monoclinic Hg2GeSe4 (space group Pc) was studied in r2SCAN, where its ε_elec from r2SCAN equals 9.00. tetragonal LiZnGeTaN4 (space group I-4) (gap: HSE06, wavelength: 589, thickness: 500) was studied in r2SCAN with independent particles and HSE06's gap, where absorption reaches 1 per μm (remark: by direct transitions alone, 0.22 eV above the indirect gap), where its photon energy at which the absorption coefficient reaches 1 μm⁻¹ equals 4.01 eV. Within r2SCAN+rVV10 with independent particles and HSE06's gap, at long wavelengths, monoclinic NbBaF7 (space group P21/m) (gap: HSE06, wavelength: 589, thickness: 500) is found to have a n(0) (IPA) of 1.60 and a static birefringence Δn (IPA) of 0.015. Within r2SCAN, tetragonal BeB2CN4 (space group I-4) is found to have a shear modulus of elasticity of 359 GPa and a Young's modulus E of 811 GPa. Within HSE06, triclinic NF3 (space group P-1) is found to have a theoretical E_gap of 8.85 eV. tetragonal RhNiTeO6 (space group P42nm) was studied in r2SCAN+U (remark: the magnetic order is undecided), where its magnetic moment equals 0.33 μB per atom. Within Boltzmann equation in PET-MAD, on a structure that the potential relaxed and DFT didn't, HfSnO4 (space group Cmmm) (temperature: 300) is found to have a directionally averaged lattice contribution to the thermal conductivity at 300 K (MLFF + BTE) of 31.83 W m-1 K-1, a maximum directional lattice thermal conductivity κ_lat at T = 300 K (BTE with MLIP force constants) of 44.31 W m-1 K-1, a LTC in the most thermally resistive direction at 300 K from the phonon Boltzmann equation with MLIP force constants of 24.61 W m-1 K-1, a highest-to-lowest directional ratio of lattice thermal conductivity κl at 300 K obtained by solving the BTE with a machine learning potential (MLP) of 1.80, a κL,avg (300 K, isotopically pure, BTE, MLIP) of 32.46 W m-1 K-1 and a mean relative phonon linewidth at 300 K (BTE, machine-learning potential) of 1.04 %. orthorhombic Ta2Ti2ZnCu2O12 (space group Pnnn) was studied in r2SCAN+U, where its max. atomic moment equals 0.70 μB, its magnetisation μ0M equals 0.00 T and its magnetic energy difference ΔE = E_other − EFM (lowest-energy other order) equals -5 meV per magnetic atom. Within r2SCAN+rVV10, a hexagonal BiRhHf(0001) slab (space group P63mc) is found to have a surface formation energy of 0.72 J/m^2. Within r2SCAN, orthorhombic Zr3N4 (space group Cmmm) is found to have an atomic volume of 13.5 Å^3/atom. Measurements on Zr3N4 (I-43d) find a volume of 10.94 Å³/atom (diffraction). Within Boltzmann equation in the hybrid HSE06, monoclinic Mn4RbO8 (space group Cm) (temperature: 300) is found to have an average frequency-normalised phonon broadening at 300 K at the HSE06 level of 2.5 % and an off-diagonal fraction κOD/κL at 300 K from phonon Boltzmann transport at the HSE06 level of 2.85 %. The (311) surface of GdCo2 (space group Fd-3m) was studied in r2SCAN, where its vacuum work function equals 3.21 eV.